Calculated properties

[SevenNet-0 (machine-learned potential)] Sn3Si5 (R3m): lowest zone-centre optic mode frequency (negative when imaginary) = 39.65 1/cm
[PBE+U] EuCo4C (P6/mmm): volume per atom = 12.6 Å3/atom
[MACE-MPA-0 (machine-learned potential)] HfWCAl (R3m): E_f = -0.37 eV per atom
[PET-OMAD-S (machine-learned potential)] BaSrTi2O6 (BST50) (P4/mmm): lowest zone-centre optic mode frequency (negative when imaginary) = -130.7 1/cm
[PET-OMat-S (machine-learned potential)] SmOCl (samarium oxychloride) (P4/nmm), (110)-plane biaxial strain: +1.6%: strain energy per atom = 4.035 meV per atom, mean in-plane stress σ_∥ (positive = tensile) = 2.121 GPa
[LDA] YInGa2O6 (P-3m1), +1.5% biaxial strain in the (0001) plane: calculated bandgap energy = 1.79 eV
[optB88-vdW] NbP (niobium phosphide) (I41md), -1.5% strain applied along the [001] axis: volume per atom = 16.2 Å3/atom
[PBEsol] MgZnGa4O8 (F-43m), in the unit cell of MgZnAl4O8: calculated bandgap energy = 3.52 eV; vs experiment: unstrained MgZnGa4O8 (alloy, Fd-3m): band gap 4.75 eV (optical absorption)